Simulation summary

## F8MnSb (space group C2/c, No. 15)
r²SCAN+U results
remark: the magnetic order is undecided
largest atomic moment: 3.15 μB
magnetisation: 0.00 T
lead of parallel spins over the best other order: 0.0 meV per magnetic atom

## V2CrB6 (vanadium chromium boride) (space group P6/mmm, No. 191)
r2SCAN meta-GGA results
largest atomic moment: 1.80 μB
magnetisation: 0.25 T
size of the spin polarisation at Fermi level: 11 %
lead of parallel spins over the best other order: 3 meV per magnetic atom

## LiV2O4 (lithium vanadium oxide) (space group P41, No. 76)
r²SCAN+U results
largest atomic moment: 1.38 μB
magnetisation: 0.50 T
lead of parallel spins over the best other order: 8 meV per magnetic atom

## Cl3Gd2LaO3 (space group Pmmn, No. 59)
GGA-PBE results
largest atomic moment: 6.79 μB
magnetisation: 0.00 T
lead of parallel spins over the best other order: -4 meV per magnetic atom

## CaAg2MnCl6 (calcium silver manganese chloride) (space group P21/m, No. 11)
r²SCAN+U results
remark: the magnetic order is undecided
largest atomic moment: 4.50 μB
magnetisation: 0.24 T
lead of parallel spins over the best other order: 0.0 meV per magnetic atom

## 12R-BaFeO3
r2SCAN meta-GGA results
remark: the magnetic order is undecided
largest atomic moment: 3.61 μB
magnetisation: 0.27 T
lead of parallel spins over the best other order: -110 meV per magnetic atom
experiment: BaFeO3 (cubic perovskite, Pm-3m): saturation moment per atom = 0.7 μB (powder, in a saturating field, magnetisation)

## Na3Cu2OsO6 (space group C2/m)
r2SCAN meta-GGA results
largest atomic moment: 1.31 μB
magnetisation: 0.00 T
lead of parallel spins over the best other order: -59.3 meV per magnetic atom

## CaEuAuN (calcium europium gold nitride) (space group Cmcm, No. 63)
r2SCAN meta-GGA results
largest atomic moment: 6.52 μB
magnetisation: 0.00 T
size of the spin polarisation at Fermi level: 0.0 %
lead of parallel spins over the best other order: -1 meV per magnetic atom